DFT results

At the rigid-ion Morse (force field) level, BaSrTi2O6 [Cm, no. 8] (+1.5% biaxial strain parallel to (001)) (remark: doubtful) shows a V/N of 12.6 Å^3/atom.
According to GFN1-xTB (tight binding), AlB5P6 [Cm] has a V/N of 13.5 Å^3/atom.
According to DFT (r2SCAN), D023-ZrGa3 [I4/mmm] has a V/N of 17.0 Å^3/atom.
At the SevenNet-0 (machine-learned potential) level, Bi2WO6 [Aea2, no. 41] (uniaxially strained by +1.6% along [001]) shows a V/N of 14.7 Å^3/atom. Experimentally, unstrained Bi2WO6 (Pca21) has a volume of 13.53 Å³/atom (296 K, diffraction).